Formula, Symmetry, Case, Functional, Remark, Result, experiment
Ge2N2O, Cm, "germanium-site silver, 1 of 12 replaced", DFT (LDA), doubtful: it includes the strain energy of another functional's geometry, substitution energy 7.09 eV, -
TaRu5Si4, -, "(101) film, about 9 Å thick (on the ordered crystal's own axes)", DFT-r2SCAN, -, calculated band gap 0.00 eV, -
CuPd2Ca2, -, "(100) surface slab, ca. 7 Å thick, in the ordered crystal's own setting, outermost Ca sites occupied by Mg", DFT-r2SCAN, -, density of states within about 0.2 eV of the Fermi level 0.389 states/eV per atom, -
Cd3SSeTe, Pm, -, DFT-HSE06, -, lattice constant a 7.575 Å; lattice constant b 4.384 Å; lattice constant c 10.73 Å, -
Zn3BeS2Se2, R3m, "(11-20) surface, 9.5 Å thick", DFT-r2SCAN, -, ionization energy 6.17 eV, -
ScYAsSe, R3m, "neutral arsenic vacancy, relative to the pure elements, supercell of 28 atoms", DFT-r2SCAN, -, formation energy 4.15 eV, -
CsAgCl2, P4/nmm, "(100) surface, 7.4 Å film", WC, doubtful: it includes the strain energy of another functional's geometry, surface energy 0.19 J/m2, -
NaInGe2O6, C2/c, "N substituting for O (2-fold site), 1 in 24", DFT-HSE06, doubtful: two programs disagree under PBEsol, largest spin moment on one atom 0.681 μB, -
MoVF6, R-3, "(10-10) surface, 4.5 Å thick", PET-OMat-S (machine-learned potential), -, surface energy 0.55 J/m2, -
Cr5Te6Se2, C2/m, -, r²SCAN+SOC, -, "density of states within about 0.4 eV of the Fermi level 0.310 states/eV per atom; largest spin moment on one atom 3.345 μB; largest orbital moment on one atom, in size 0.025 μB", -
Co2Ti3, P4/mmm, -, PBEsol+DMFT, -, largest lasting moment of a d shell in the paramagnet 0.501 μB; largest instantaneous moment of a d shell 1.673 μB; mass enhancement of the quasiparticles 1.582, -
BiTl5Te4, C2/m, "(0 1 0) surface, 9.0 Å thick", HISS, doubtful: it includes the strain energy of another functional's geometry, surface energy 0.21 J/m2, -
hcp Ru, P63/mmc, "(10-11) surface, 6.1 Å film", HSEsol, -, calculated band gap 0.00 eV, "bulk Ru (P63/mmc): band gap 0 eV (a metal, no gap)"
InVCGe, R3m, "sheet, 4 layers", rev-vdW-DF2, -, density of states within about 0.2 eV of the Fermi level 0.378 states/eV per atom, -
Zn3Hg3Se4Te2, Cm, -, DFT-HSE06, -, formation energy -0.50 eV/atom, -
FeIrZr, Imma, -, PBEsol+DMFT, -, largest lasting moment of a d shell in the paramagnet 1.449 μB; largest instantaneous moment of a d shell 2.224 μB; mass enhancement of the quasiparticles 2.929, -